DFT results

[r²SCAN] Y2S3 [C2/m]: bulk modulus = 51 GPa
[r²SCAN] V3Co3Ga2 [Pn-3m]: formation energy = -0.26 eV per atom
[r²SCAN] Ti3Si2 [P4/mbm]: density = 4.38 g/cm³, energy above competing phases = 13 meV/atom, cohesive energy = 5.47 eV/atom, states at Fermi level = 0.75 per eV per atom
[diffusion Monte Carlo on cohesion (with LDA's fixed nodes)] BaSrO2 [R-3m]: cohesive energy by diffusion Monte Carlo = 5.08 eV per atom
[r²SCAN] Sc2WO6 [P42/mnm]: formation energy = -3.20 eV per atom
[r²SCAN] Zr4Co2In4Sn [P2/m]: formation energy = -0.41 eV per atom
[r²SCAN] Zn2Sn2Sb3N [C2]: formation energy = 0.03 eV per atom
[r²SCAN] Sc4Pd7Ge6 [Im-3m]: density = 8.00 g/cm³, energy above competing phases = 21 meV/atom, cohesive energy = 4.81 eV/atom, states at Fermi level = 0.54 per eV per atom
[r2SCAN+rVV10] RbLiS [P4/nmm]: volume = 23.1 Å³ per atom; vs experiment: volume = 23.67 Å³/atom (diffraction)
[r²SCAN] Rb3SbSe3 [P2_13]: magnetic moment = 0.00 μB per atom
[HSE06] Ba8P5H [I-4]: calculated least direct gap = 1.94 eV
[AFQMC on cohesion (with the RPA's size correction)] MgZrN2 [I41/amd]: cohesive energy by AFQMC = 5.92 eV per atom, share of the cohesive energy that comes from correlation = 40 %